Experiment gives In2O (phase not stated) a density of 6.99 g/cm³. When In2O [Pn-3m] is calculated with DFT (PBE), the density is 5.999 g/cm³, the mean distance to the nearest neighbour is 2.227 Å, the lattice constant a is 5.142 Å and the mean distance from the In site to its 2 nearest neighbours is 2.227 Å.
Experiment gives CuSe (P63/mmc) a volume of 19.31 Å³/atom (diffraction). We ran revTPSS on CuSe [P63mc] and found that its volume is 19.9 Å³ per atom.
When Co3Bi2Te2 [C2/m] is calculated with DFT (PBE), the net moment is 0.20 μB per atom.
We ran DFT (PBEsol) on NbWIr6 [P-6m2] (+1% [0001] uniaxial strain) and found that its density of states within about 0.2 eV of the Fermi level is 0.458 states/eV per atom, its energy relative to the unstrained cell is 2.622 meV/atom and its uniaxial stress, positive in tension is 6.077 GPa.
When Cu6FeGeS8 [F-43m] ((001) in-plane biaxial strain of -2.4%) is calculated with DFT (PBE), the net moment is 0.16 μB per atom.
We ran TPSS on BaPbZr2O6 [Amm2] (remark: doubtful: it includes the strain energy of another functional's geometry) and found that its energy of formation is -2.96 eV per atom.
We ran DFT-LDA on HgMg2SeTe2 [I-4m2] and found that its hole mass (harmonic mean over directions) is 0.228 m_e.
We ran PET-OMat-S (machine-learned potential) on Ru5Si3 [Pbam] (uniaxial ε_[001] = +2.4%, ε⊥ = 0) and found that its energy relative to the unstrained cell is 9.331 meV/atom and its uniaxial stress, positive in tension is 9.247 GPa.
We ran DFT-LDA on Fe4Co [R-3m] (remark: doubtful) and found that its calculated band gap is 0.00 eV.
When PbBi2TiO6 [R3] ((0001) in-plane biaxial strain of +2%) is calculated with r2SCAN meta-GGA, the calculated band gap is 2.20 eV.
We ran DFT (PBEsol) on TiVO4 [Cmmm] (-1% uniaxial strain along [001]) and found that its volume is 10.0 Å³ per atom.
We ran PET-OMAD-S (machine-learned potential) on ordered GaP0.4As0.6 [Imm2] and found that its volume is 21.6 Å³ per atom.
Experimentally, Sr2InTaO6 (P21/c) has a band gap of 3.84 eV (powder, diffuse reflectance). We ran HSE06@PBE on Sr2InTaO6 [I4/m] and found that its calculated band gap is 6.06 eV.
We ran PBEsol0 on K3P [P63/mmc] and found that its calculated smallest direct gap is 1.629 eV.
We ran DFT-LDA on MgScYO4 [Aem2] (at 12 GPa) and found that its calculated smallest direct gap is 3.550 eV.
When trigonal Te (under 1.5 GPa pressure) is calculated with PBE+D3(BJ), the change in volume is -3.796 %.
When TiGaSb [Fdd2] is calculated with MACE-MPA-0 (machine-learned potential), the lowest optical phonon at the zone centre (negative if imaginary) is 66.71 cm⁻¹.
We ran GW (G0W0 from PBE) on InScO3 [P63/mmc] and found that its calculated smallest direct gap is 3.590 eV.
When Nb3Rh [Pm-3n] ((001) in-plane biaxial strain of -1.6%) is calculated with WC, the density of states within about 0.2 eV of the Fermi level is 0.798 states/eV per atom.
We ran MS2 on ZrGeO4 [Pmn21] ((100) in-plane biaxial strain of -1.5%) and found that its hole mass (harmonic mean over directions) is 1.735 m_e, its energy relative to the unstrained cell is 6.105 meV/atom and its mean in-plane stress, positive in tension is -5.664 GPa.
When MgHg2S3 [P3m1] is calculated with DFT (PBEsol) (remark: doubtful: the gap is so narrow that the bands may be inverted), the hole mass (harmonic mean over directions) is 0.105 m_e.
When FeNiSbI [P3m1] is calculated with r2SCAN meta-GGA, the net moment is 0.51 μB per atom.
We ran DFT (PBEsol) on BaSrTiPbO6 [Pmm2] (remark: doubtful: it includes the strain energy of another functional's geometry) and found that its energy of formation is -2.49 eV per atom.
In the lab, Zr (Im-3m) shows a volume of 23.72 Å³/atom (diffraction). When omega-Zr [P6/mmm] is calculated with rev-vdW-DF2, the volume is 23.0 Å³ per atom.
We ran PBE+D3(BJ) on TaVSe2Te2 [P-6m2] (in the TaNbSe2Te2 lattice) and found that its net moment is 0.16 μB per atom.
We ran MACE-MPA-0 (machine-learned potential) on Si3Ge2Sn [P3m1] and found that its volume is 23.5 Å³ per atom.
Experimentally, Ag (Fm-3m) has a density of 10.5 g/cm³ (pure). We ran DFT (PBEsol) on Ag [R-3m] and found that its lattice constant a is 2.873 Å, its lattice constant c is 21.05 Å, its density is 10.71 g/cm³, its mean distance to the nearest neighbour is 2.866 Å and its shortest distance from Ag to another atom is 2.866 Å.
When ZrTiV2Co4Si4 [Pm] (-2% biaxial strain in the (001) plane) is calculated with DFT (PBE), the volume is 12.7 Å³ per atom.
Experimentally, unstrained Ga2O3 (corundum, R-3c) has a smallest direct gap of 5.32 eV. We ran DFT (PBE) on corundum-type Ga2O3 ((0001) in-plane biaxial strain of -2%) and found that its calculated smallest direct gap is 3.265 eV.
When BC2N [P2221] (+1% [001] uniaxial strain) is calculated with DFT-LDA, the energy relative to the unstrained cell is 1.332 meV/atom and the uniaxial stress, positive in tension is 8.686 GPa.
We ran GFN1-xTB (tight binding) on ordered AlP0.25As0.75 [Pc] and found that its volume is 21.5 Å³ per atom.
When Sn4S5Se3 [Cm] (-3% biaxial strain in the (100) plane) is calculated with DFT-LDA, the volume is 22.7 Å³ per atom.